{"compound": "zinc-blende ZnSe", "space_group": "F-43m", "system": "at 1 GPa", "method": "DFT-HSE06", "mean atomic volume [Å^3/atom]": 22.8, "observed": "ZnSe (F-43m) at ambient pressure: volume = 22.55 Å³/atom (diffraction)"}
{"compound": "ordered Mg0.25Cd0.5Hg0.25Te", "space_group": "P2/m", "method": "rVV10", "DOS within ~0.2 eV of EF [states/eV per atom]": 0.410}
{"compound": "ordered In0.25Ga0.25Al0.5Sb0.5As0.5", "space_group": "Cm", "method": "WC", "remark": "doubtful: it includes the strain energy of another functional's geometry", "enthalpy of formation [eV atom⁻¹]": -0.06}
{"compound": "ordered YInSe2.5S0.5", "space_group": "Cm", "system": "[001] axis strained uniaxially by -4.5%", "method": "r²SCAN+D3(BJ)", "cell parameter a [angstrom]": 20.21, "lattice parameter b [angstrom]": 4.206, "lattice constant c [angstrom]": 6.806, "calculated density [g/cm3]": 5.007, "mean nearest-neighbor separation [angstrom]": 2.619, "shortest Se–neighbor distance in the first coordination shell [angstrom]": 2.530}
{"compound": "TaZnGaGe", "space_group": "I-4m2", "method": "DFT-r2SCAN", "out-of-plane (c-axis) ρλ product [10⁻¹⁶ Ω m²]": 24.45}
{"compound": "ZrVCSi", "space_group": "P-3m1", "method": "DFT-PBEsol", "mean atomic volume [Å^3/atom]": 13.4}
{"compound": "Al3BN2P2", "space_group": "P-4m2", "method": "DFT-HSE06", "lowest zone-center optical phonon frequency (negative if imaginary) [cm⁻¹]": 183.4}
{"compound": "LaMgNi2Ga2", "space_group": "P-3m1", "system": "external pressure of 9 GPa", "method": "AM05", "DOS within ~0.2 eV of EF [states/eV per atom]": 0.577}
{"compound": "AgAuS", "space_group": "P2_1/m", "system": "(100) biaxial strain, ε = +1%", "method": "r²SCAN+D3(BJ)", "remark": "without LO-TO splitting", "top zone-centre optical mode [cm⁻¹]": 323}
{"compound": "rocksaline MgMoN2", "system": "under biaxial strain of +2.4% in the (11-20) plane, other dimensions fixed", "method": "DFT-PBEsol", "calculated band-gap energy [eV]": 0.71}
{"compound": "Sc2Al2GeO8", "space_group": "C2/m", "method": "DFT-r2SCAN", "hole effective mass (harmonic mean over directions) [m0]": 1.736, "Γ-point frequency of the computational cell's topmost phonon branch [cm⁻¹]": 789.8}
{"compound": "BaPtSO6", "space_group": "P312", "method": "DFT-HSE06", "calculated direct band gap [eV]": 3.841}